First-principles data

We ran PBE on Al₄Hf₂C₅ (aluminum hafnium carbide) (space group R3̄m) and found that its average DOS within approximately ±0.4 eV of the Fermi level is 0.147 states/eV per atom.

We ran PW91 on Sr₄Hf₄Pb₄BiAs (space group P1) and found that its average DOS within approximately ±0.4 eV of the Fermi level is 0.651 states/eV per atom.

We ran vdW-DF-cx on TaZrCN (space group P4/mmm) and found that its average DOS within approximately ±0.4 eV of the Fermi level is 0.321 states/eV per atom.

When a Ga atom occupying a Si lattice site (Ga_Si) in BaAlSi (barium aluminum silicide) (space group P6̄m2) (12.5% Ga-doped) is calculated with rev-vdW-DF2, the average DOS within approximately ±0.4 eV of the Fermi level is 0.532 states/eV per atom.

When a Sc atom occupying an Al lattice site (Sc_Al) in B2 AlRu (space group Pm3̄m) (12.5% Sc-doped) is calculated with r2SCAN (remark: doubtful), the average DOS within approximately ±0.4 eV of the Fermi level is 0.706 states/eV per atom.

When neutral antisite Mo on the Cu sublattice (Mo_Cu) in WMoCuAl₅ intermetallic (space group P4/mmm) (cell size N_atoms = 32) is calculated with WC, the average DOS within approximately ±0.4 eV of the Fermi level is 0.360 states/eV per atom.

We ran PBE on neutral antisite Ni on the Fe sublattice (Ni_Fe) in FeCoNi intermetallic (space group P3m1) (+1.5% biaxial strain in the (0001) plane, 27-atom supercell) and found that its average DOS within approximately ±0.4 eV of the Fermi level is 1.205 states/eV per atom, its electron spin polarization in an energy window around EF is -65.97 %, its total magnetic moment per cell is 42.36 μB and its maximum site-projected spin moment is 2.598 μB.

We ran r2SCAN on Sn₂GeSi (space group P3m1) and found that its average DOS within approximately ±0.4 eV of the Fermi level is 0.119 states/eV per atom.

We ran r2SCAN on AgCuIn₄ intermetallic (space group I422) and found that its average DOS within approximately ±0.4 eV of the Fermi level is 0.373 states/eV per atom.

In the lab, TiFe2 (P63/mmc) shows an ordered moment of 1.4 μB (for Fe, the largest, on the 6h site, at 4 K). When hexagonal Laves phase TiFe₂ is calculated with LDA, the average DOS within approximately ±0.4 eV of the Fermi level is 1.450 states/eV per atom, the electron spin polarization in an energy window around EF is -8.85 % and the maximum site-projected spin moment is 0.898 μB.

We ran PBEsol on a B atom occupying a C lattice site (B_C) (site 1 of 2) in HfTa₂C₃ (hafnium tantalum carbide) (space group Immm) (in-plane biaxial strain of -1.5%, (001) orientation (pseudocubic {110}), 1-in-15 substitution) and found that its average DOS within approximately ±0.4 eV of the Fermi level is 0.264 states/eV per atom.

We ran PBE on a two-dimensional (2D) nanosheet of VSnS₄ (vanadium tin sulfide) (remark: doubtful: the average over energy may be far from the value at the Fermi level itself, and can even change the other way) and found that its average DOS within approximately ±0.4 eV of the Fermi level is 0.489 states/eV per atom.

When Chevrel-phase Mo₆InSe₈ (space group R3̄) is calculated with PBEsol, the average DOS within approximately ±0.4 eV of the Fermi level is 0.542 states/eV per atom.

When a neutral As vacancy in ThCr2Si2-type BaPd2As2 (space group I4/mmm) (25-atom cell) is calculated with r2SCAN (remark: doubtful: the average over energy may be far from the value at the Fermi level itself, and can even change the other way), the average DOS within approximately ±0.4 eV of the Fermi level is 0.456 states/eV per atom.

We ran WC on TiHfCN (space group P4mm) and found that its average DOS within approximately ±0.4 eV of the Fermi level is 0.272 states/eV per atom.

When an In atom occupying a Si lattice site (In_Si) (6-fold site) in HfTiCSi (space group Pm) (on 1 of 8 sublattice sites) is calculated with PBEsol, the average DOS within approximately ±0.4 eV of the Fermi level is 0.436 states/eV per atom.

When Ta₂VB₆ (tantalum vanadium boride) (space group R3̄m) is calculated with AM05, the average DOS within approximately ±0.4 eV of the Fermi level is 0.400 states/eV per atom.

We ran RPBE on CoSn₂ (cobalt distannide) (space group I4/mcm) and found that its average DOS within approximately ±0.4 eV of the Fermi level is 0.543 states/eV per atom.

We ran PBE on Pd₂PtNi₅ intermetallic (space group P4/mmm) and found that its average DOS within approximately ±0.4 eV of the Fermi level is 1.470 states/eV per atom, its electron spin polarization in an energy window around EF is -56.90 % and its maximum site-projected spin moment is 0.783 μB.

When a Sn atom occupying a Ge lattice site (Sn_Ge) (4-fold site) in BaHfGe₂Cl (space group Cc) (12.5% Sn-doped) is calculated with PBE, the average DOS within approximately ±0.4 eV of the Fermi level is 0.413 states/eV per atom.

When PbCdHgSn2S5 (space group I4mm) is calculated with PBEsol, the average DOS within approximately ±0.4 eV of the Fermi level is 0.144 states/eV per atom.

When an Al atom occupying a Pb lattice site (Al_Pb) in Pd₆ZnPb intermetallic (space group P4/mmm) (on 1 of 4 sublattice sites) is calculated with LDA, the average DOS within approximately ±0.4 eV of the Fermi level is 0.802 states/eV per atom.

We ran PBE on a S atom occupying a N lattice site (S_N) (site 1 of 3) in Zr₆CN₃ (space group R3) (on 1 of 9 sublattice sites) and found that its average DOS within approximately ±0.4 eV of the Fermi level is 0.531 states/eV per atom.

When Hf3ZrAu6In6 (space group I-42m) is calculated with PBE, the average DOS within approximately ±0.4 eV of the Fermi level is 0.613 states/eV per atom and the E_mix (ref. Zr₂Au₃In₃ and Hf₂Au₃In₃, both P4̄m2) is 5.654 meV per atom.